Simulation summary

Q: What does rVV10 give for Sn2Sc2Te5 [P-3m1] (remark: without LO-TO splitting)?
A: The highest zone-center phonon is 215 cm⁻¹.

Q: What does PET-OMAD-S (machine-learned potential) give for Zn2Ca2SiGe [P-6m2, no. 187] (remark: without LO-TO splitting)?
A: The highest zone-center phonon is 313 cm⁻¹.

Q: What does HSE give for Nb2AuC [R-3m] (+0.5% biaxial strain in the (10-10) plane) (remark: without LO-TO splitting)?
A: The highest zone-center phonon is 669 cm⁻¹.

Task: estimate the rigid-ion Morse (force field) result for MgSrO2 [P3121, no. 152] (remark: without LO-TO splitting).
Answer: highest zone-center phonon 665 cm⁻¹

Task: estimate the r²SCAN result for Rh2CuZn3 [Cmmm] (remark: without LO-TO splitting).
Answer: highest zone-center phonon 256 cm⁻¹

Task: estimate the r²SCAN result for AgBa2NaBr6 [R3, no. 146] (at 2 GPa) (remark: without LO-TO splitting).
Answer: highest zone-center phonon 221 cm⁻¹

Task: estimate the GGA-PBEsol result for Na2SiSeO6 [R3, no. 146] (+0.75% biaxial strain in the (11-20) plane) (remark: without LO-TO splitting).
Answer: highest zone-center phonon 750 cm⁻¹

Experimentally, ZrS2 (P-3m1) has a highest zone-centre phonon of 335 cm⁻¹ (Raman at room temperature).
Task: estimate the MACE-MPA-0+D3(BJ) (machine-learned potential) result for ZrS2 [P63mc] (remark: without LO-TO splitting).
Answer: highest zone-center phonon 322 cm⁻¹

Q: What does HSE give for Be3HgS3Se [R3m, no. 160] (remark: without LO-TO splitting)?
A: The highest zone-center phonon is 653 cm⁻¹.

Q: What does HSE give for RuCuGaAl [F-43m] (remark: without LO-TO splitting)?
A: The highest zone-center phonon is 289 cm⁻¹.

Task: estimate the GGA-PBEsol result for Cs2Ga2SeTe3 [C2] (remark: without LO-TO splitting).
Answer: highest zone-center phonon 228 cm⁻¹

Task: estimate the SOGGA11 result for CaZrIr2Al [I-4m2] (remark: without LO-TO splitting).
Answer: highest zone-center phonon 306 cm⁻¹

Task: estimate the r²SCAN result for In2Al3As3Bi2 [Imm2] (remark: without LO-TO splitting).
Answer: highest zone-center phonon 341 cm⁻¹

Task: estimate the GGA-PBEsol result for Cu2PbSrAs2 [P-3m1, no. 164] (on the lattice of SrBaCu2As2) (remark: without LO-TO splitting).
Answer: highest zone-center phonon 179 cm⁻¹

Q: What does GGA-PBEsol give for NiRhScY [F-43m, no. 216] (remark: without LO-TO splitting)?
A: The highest zone-center phonon is 224 cm⁻¹.

Task: estimate the SevenNet-l3i5 (machine-learned potential) result for Cd5OSe4 [I-4m2, no. 119] (remark: without LO-TO splitting).
Answer: highest zone-center phonon 293 cm⁻¹

Task: estimate the GGA-PBEsol result for SnCu2Mg [P4/mmm, no. 123] (remark: without LO-TO splitting).
Answer: highest zone-center phonon 272 cm⁻¹

Experimentally, MnS2 (pyrite, Pa-3) has a highest zone-centre phonon of 480 cm⁻¹ (powder, Raman scattering in diamond anvil cell).
Q: What does BEEF-vdW give for MnS2 [P-3m1, no. 164] (remark: without LO-TO splitting)?
A: The highest zone-center phonon is 351 cm⁻¹.

Task: estimate the PET-OMat-S+D3(BJ) (machine-learned potential) result for Sn4HfS6Se4 [P3m1, no. 156] (+0.75% biaxial strain in the (0001) plane) (remark: without LO-TO splitting).
Answer: highest zone-center phonon 341 cm⁻¹

Task: estimate the GFN1-xTB (tight binding) result for AlB3P2As2 [P3m1, no. 156] (remark: without LO-TO splitting).
Answer: highest zone-center phonon 724 cm⁻¹

In experiments on unstrained V2O5 (P21/m), the highest zone-centre phonon is 1017 cm⁻¹ (powder, Raman spectroscopy).
Task: estimate the PET-MAD-S 1.6+D3(BJ) (machine-learned potential) result for beta-V2O5 (+2.4% uniaxial strain along [100]) (remark: without LO-TO splitting).
Answer: highest zone-center phonon 1060 cm⁻¹

Task: estimate the GGA-PBEsol result for AuHfSc2 [P4/mmm, no. 123] (remark: without LO-TO splitting).
Answer: highest zone-center phonon 218 cm⁻¹

Task: estimate the PET-OMat-S (machine-learned potential) result for InZnAgMn [P4mm, no. 99] (remark: doubtful: it relaxed to a cell whose proportions differ from the given one's by over 8%; without LO-TO splitting).
Answer: highest zone-center phonon 198 cm⁻¹

Task: estimate the SevenNet-0 (machine-learned potential) result for Cu2NiSr [R-3m, no. 166] (remark: without LO-TO splitting).
Answer: highest zone-center phonon 240 cm⁻¹